Calculations on Nb4Mn4Ni4GaSi3 [P-43m, cubic] with DFT (PBEsol) yield a volume per atom of 13 Å^3/atom.
Calculations on zinc-blende cobalt mononitride with DFT (PBEsol) yield a DOS within ~0.2 eV of E_F of 0.708 states/eV per atom and an avg. Fermi velocity v_F of 5.057 10⁵ m/s.
Calculations on CH3SiNO [Pnma, orthorhombic] with SevenNet-l3i5+D3(BJ) (machine-learned potential) yield a volume per atom of 14 Å^3/atom.
Calculations on OsSe4 [C2/m, monoclinic] with DFT (PBEsol) yield a volume per atom of 21 Å^3/atom.
Calculations on Cs2Pb2AsP [R3m, rhombohedral] with HSE06 hybrid DFT yield a theoretical bandgap energy of 0.8 eV.
Calculations on HfSeTe [P21/m, monoclinic] with r2SCAN+D3(BJ) yield a ΔH_f of -1.3 eV per atom.
Calculations on VPSe [Immm, orthorhombic] (biaxially strained by +0.75% in the (001) plane) with DFT (PBEsol) yield a DOS within ~0.2 eV of E_F of 0.801 states/eV per atom, a spin polarization near E_F of 15.21 %, a largest single-site spin moment (m_max) of 0.290 μ_B, an energy difference ΔE with respect to the unstrained lattice of 1.415 meV/atom and an average in-plane normal stress (+ tensile, − compressive) of 2.014 GPa.
With SCAN, we obtain for Al2B3P4As [R3m, rhombohedral] an effective mass of electrons of 0.40 m_0.
Calculations on Pt2CoPdNi4Si4 [Amm2, orthorhombic] (biaxially strained by +0.5% in the (001) plane) with SOGGA11 yield a DOS within ~0.4 eV of E_F of 0.449 states/eV per atom, an energy difference ΔE with respect to the unstrained lattice of -0.157 meV/atom and an average in-plane normal stress (+ tensile, − compressive) of 1.338 GPa.
Calculations on BaIrPbO6 [P312] with SevenNet-l3i5 (machine-learned potential) yield a lowest Γ-point phonon frequency excluding acoustic modes (imaginary reported as negative) of 66.30 cm⁻¹.
Calculations on 3R-molybdenum disulphide (+4.5% shear, axes [11-20] and [0001]) with GFN1-xTB (tight binding) (remark: doubtful: it relaxed to a cell whose proportions differ from the given one's by over 8%) yield a hole conductivity effective mass (directional harmonic mean) of 0.986 m_0, an energy difference ΔE with respect to the unstrained lattice of 1.020 meV/atom and a shear stress σ_s of 0.408 GPa. Experimentally, unstrained MoS2 (2H, P63/mmc) has a hole mass of 0.8 m_e (in the basal plane, 20 K, ARPES).
Calculations on La4Bi3Te [P2/c, monoclinic] (biaxially strained by -1% in the (100) plane) with HSE06 hybrid DFT yield a volume per atom of 35 Å^3/atom.
With LAK, we obtain for Mo3P2 [P4/mbm, tetragonal] a ΔH_f of -0.2 eV per atom.
Calculations on Mg2Cd5ZnO8 [P4mm, tetragonal] with HSE06 hybrid DFT yield a theoretical bandgap energy of 0.0 eV.
With r2SCAN meta-GGA, we obtain for CdZrN2 [I41/amd, tetragonal] (+1.5% uniaxial deformation along [001]) an energy difference ΔE with respect to the unstrained lattice of 0.952 meV/atom and a longitudinal stress in uniaxial tension (+) or compression (−) of 1.694 GPa.
With TASK, we obtain for Ag2TiSe3 [Cmc21] (on the lattice of Ag2SnSe3) a theoretical bandgap energy of 0.9 eV.